GGA-PBEsol gives CdGaAlSTe2Se (space group P1) a static permittivity of 11.

r²SCAN gives YScAl2N4 (space group C2/m) (+1.2% (010) biaxial strain) a static permittivity of 34.

r²SCAN predicts that RbCuO (space group I4/mmm) has a static permittivity of 6.

GGA-PBEsol gives LiScC (space group F-43m) (uniaxially strained by +2% along [111], zero transverse strain) (remark: doubtful) a static permittivity of 19.

GGA-PBEsol predicts that LaSbO4 (space group C2/c) has a static permittivity of 28.

GGA-PBEsol gives Ba3Hf2O7 (space group I4/mmm) (under biaxial strain of +1.5% in the (100) plane, other dimensions fixed) a static permittivity of 45.

r²SCAN predicts that SrCa5P3At3 (space group Cm) (at p = 1.5 GPa) has a static permittivity of 11.

GGA-PBEsol gives HgZn5S6 (space group P3m1) (remark: doubtful) a static permittivity of 11.

GGA-PBEsol predicts that NaAl2S3I (space group Cm) has a static permittivity of 7.

r²SCAN predicts that GeO2 (space group Ima2) (-2% uniaxial strain along [100]) has a static permittivity of 4. As measured, unstrained GeO2 (P42/mnm) has a static permittivity of 14.5 (single crystal, in the basal plane, infrared reflectance).

GGA-PBEsol predicts that Ba2Bi2O2S3 (space group C2/m) (-2.25% biaxial strain in the (100) plane, other dimensions held) has a static permittivity of 30.

GGA-PBEsol predicts that Mg2ZnCd3O6 (space group P1) (remark: doubtful) has a static permittivity of 10.

PBEsol+U+D3(BJ)-ATM predicts that sphalerite (ZnS) (uniaxially strained by +2% along [001], zero transverse strain) has a static permittivity of 9. Experiment gives unstrained ZnS (sphalerite, F-43m) a static permittivity of 8.37 (298 K, at 10 kHz).

GGA-PBEsol gives SrMg7O8 (space group P3m1) a static permittivity of 7.

r²SCAN predicts that PbCO2Cl (space group C2/m) has a static permittivity of 32.

GGA-PBEsol predicts that Ba2AgP (space group R-3m) (remark: doubtful) has a static permittivity of 18.